Calculated properties

Formula, Symmetry, expt., Functional, non-SOC r2SCAN band gap [eV]
Nb3O7F, No. 65, "band gap = 3.39 eV (powder, UV-Vis diffuse reflectance)", r²SCAN, 2.06
RhNaTe2, No. 164, -, r²SCAN, 0.45
HgC4N2H4Br2, No. 12, -, r²SCAN, 2.20
Cd3Se2S, Cc, -, r²SCAN, 1.21
NbSr2O3N, No. 63, -, r²SCAN, 0.97
Cs3CeAc3S8, R-3m, -, r²SCAN, 1.49
Sc3SbO7, No. 20, -, r²SCAN, 4.07
IrAsP, No. 14, -, r²SCAN, 0.93
ordered Rb1.5K0.5CuSb, No. 6, -, r²SCAN, 1.40
BaP2, No. 7, -, r²SCAN, 0.75
Bi6O7Cl3F, Pnma, -, r²SCAN, 3.31
NaCs2AsF6, No. 225, -, r²SCAN, 5.04
C13H15N3O2, P21/m, -, r²SCAN, 1.67
GaK4Cl5, No. 87, -, r²SCAN, 3.88
C15H10Cl2O2, No. 2, -, r²SCAN, 1.85
NaOH, No. 57, -, r²SCAN, 4.33
NbBi2AgO6, No. 14, -, r²SCAN, 2.22
Cu2ZnF8, P4/mcc, -, r²SCAN, 1.45
PbKSb, No. 186, -, r²SCAN, 0.54
C20H14O4, No. 2, -, r²SCAN, 2.45
La(SeO3)F, P21/c, -, r²SCAN, 4.79
Sc2Se5O13, P-1, -, r²SCAN, 3.56
C7H7ClO2S, No. 14, -, r²SCAN, 3.97
KRb2As2Cl9, No. 150, -, r²SCAN, 2.59